First-principles data

NaO3Cl in P21/m
functional: rSCAN
average volume per atom: 13.4 Å³/atom
experiment: NaO3Cl (P21/c): volume 14.67 Å³/atom (diffraction)

hexagonal FeTe, -1% uniaxial strain along [0001]
functional: DFT-PBEsol
average volume per atom: 17.3 Å³/atom
experiment: unstrained FeTe (P63/mmc): volume 17.67 Å³/atom (diffraction)

Hf2Zr3N5 in R-3m, -3% biaxial strain in the (0001) plane
functional: DFT-PBE
average volume per atom: 11.5 Å³/atom

La2YScO6 in P3m1
functional: SevenNet-l3i5 (machine-learned potential)
average volume per atom: 14.8 Å³/atom

ordered WS1.5Se0.5 in P3m1
functional: GFN1-xTB (tight binding)
average volume per atom: 17.4 Å³/atom

CuAu-I ordered In0.5Ga0.5As
functional: PET-MAD-S 1.6 (machine-learned potential)
average volume per atom: 25.6 Å³/atom

ordered Ga0.25Al0.75P0.75As0.25 in R3m
functional: GFN1-xTB (tight binding)
average volume per atom: 21.7 Å³/atom

YLuAsBi in R3m
functional: DFT-PBE
average volume per atom: 27.2 Å³/atom